Benchmark for CH6LiN5O5 (P21/c)

### Volume
| source | value | notes |
|---|---|---|
| r2SCAN+rVV10 | 9.46 Å³/atom | calculated |
| experiment | 10.04 Å³/atom | 200 K, diffraction |